CrCdO6I (P312), neutral O vacancy, 27-atom cell; N12-SX (remark: not the ground state); calculated widest gap near the Fermi level: 2.086 eV; calculated gap between filled and empty levels: 2.086 eV; net spin moment of the cell: 9 μB; largest spin moment on one atom: 2.714 μB
CdC4N2H4Cl2 (C2/m), Te replacing Cl (TeCl), 1 out of 4; DD-r²SCANH (remark: doubtful); calculated widest gap near the Fermi level: 2.959 eV
MgGeAs2 (I-42d), Mo substituting for Ge, 1 in 8; HSE06; calculated widest gap near the Fermi level: 0.610 eV; calculated gap between filled and empty levels: 0.559 eV
YScN2 (P-3m1), P substituting for N (next to 6 Y), 1 in 24; HSE06; calculated widest gap near the Fermi level: 0.578 eV; calculated gap between filled and empty levels: 0.578 eV
alpha-As2Te3 (C2/m); BEEF-vdW; calculated widest gap near the Fermi level: 0.346 eV; calculated gap between filled and empty levels: 0.346 eV [experiment: band gap 1.0 eV (monoclinic, 0 K)]
CaSnO3 (R-3), Pd substituting for Sn, 1 in 8; HSE06; calculated widest gap near the Fermi level: 4.127 eV; calculated gap between filled and empty levels: 4.127 eV [experiment: undoped CaSnO3 (R-3): band gap 4.4 eV (powder, optical absorption)]
InAl4BAs6 (P3m1); PBE0-1/3 (remark: doubtful); calculated widest gap near the Fermi level: 1.447 eV
Mg3InAlN4 (Cc); HSE06; calculated widest gap near the Fermi level: 2.315 eV; calculated gap between filled and empty levels: 2.315 eV
B7P3As2Sb2 (R3m), Te replacing Sb (TeSb) (site 2 of 2), 1 out of 8; r2SCAN; calculated widest gap near the Fermi level: 0.563 eV; calculated gap between filled and empty levels: 0.000 eV
Sr3CoRuO6 (R-3c), Ta replacing Ru (TaRu), 1 out of 4; HSE06 (remark: doubtful); calculated widest gap near the Fermi level: 0.635 eV; calculated gap between filled and empty levels: 0.375 eV
petedunnite (CaZnSi2O6) (C2/c), Fe substituting for Si, 1 in 8; HSE06 (remark: doubtful); calculated widest gap near the Fermi level: 2.249 eV
wolframite-type MgWO4; DD-RSH-CAM; calculated widest gap near the Fermi level: 6.220 eV; calculated gap between filled and empty levels: 6.220 eV [experiment: band gap 4.95 eV (77 K, excitation threshold of thermally stimulated luminescence)]
Mg2C3 (C2/m), Sn replacing Mg (SnMg), 1 out of 24; RS-DDH; calculated widest gap near the Fermi level: 1.907 eV; calculated gap between filled and empty levels: 1.907 eV
CdInGaO4 (Cm), neutral In vacancy defect (VIn) (6-fold site), 28-site supercell; HSE06; calculated widest gap near the Fermi level: 0.871 eV; calculated gap between filled and empty levels: 0.000 eV; net spin moment of the cell: 3 μB; largest spin moment on one atom: 0.658 μB
Ga3BP4 (Amm2); DD-r²SCANH; calculated widest gap near the Fermi level: 1.627 eV; calculated gap between filled and empty levels: 1.627 eV
Cs2PbCl6 (P-3); evGW0@r²SCAN; calculated widest gap near the Fermi level: 3.871 eV; calculated gap between filled and empty levels: 3.526 eV
wolframite-type InVO4 (P2/c), Br replacing O (Br_O) (2-fold site), 1 out of 16; DD-r²SCANH; calculated widest gap near the Fermi level: 2.873 eV; calculated gap between filled and empty levels: 2.873 eV; net spin moment of the cell: 1 μB; largest spin moment on one atom: 0.829 μB
Hf2ZrTiO8 (C2/m), neutral antisite Zr on the Hf sublattice (ZrHf), 36-site supercell; PBEsol; calculated widest gap near the Fermi level: 2.550 eV; calculated gap between filled and empty levels: 2.550 eV
Sc2InAl3N6 (Pmm2), Cd replacing Al (CdAl) (site 3 of 3), 1 out of 12; HSE12s; calculated widest gap near the Fermi level: 1.369 eV; calculated gap between filled and empty levels: 0.773 eV; net spin moment of the cell: 1 μB; largest spin moment on one atom: 0.213 μB
SnGeBi2Se5 (Cm), Sb replacing Sn (SbSn), 1 out of 4; r2SCAN; calculated widest gap near the Fermi level: 0.345 eV; calculated gap between filled and empty levels: 0.000 eV
Ti2HgCl4 (C2/m); HSE06+D3; calculated widest gap near the Fermi level: 0.598 eV; calculated gap between filled and empty levels: 0.598 eV
Bi2MoO6 (P42/mnm), Nb replacing Mo (NbMo), 1 out of 4; PBEsol; calculated widest gap near the Fermi level: 0.790 eV; calculated gap between filled and empty levels: 0.000 eV [experiment: undoped Bi2MoO6 (orthorhombic gamma (Aurivillius), Pca21): band gap 2.64 eV (powder, UV-visible diffuse reflectance)]
In3Al3P5As (P1), Si replacing In (SiIn) (site 2 of 3), 1 out of 6; DD-r²SCANH (remark: doubtful); calculated widest gap near the Fermi level: 1.587 eV; net spin moment of the cell: 0.000 μB; largest spin moment on one atom: 0.000 μB
Y3O4Br (Cmcm), I replacing Br (IBr), 16.7% I-doped; PBEsol; calculated widest gap near the Fermi level: 4.332 eV; calculated gap between filled and empty levels: 4.332 eV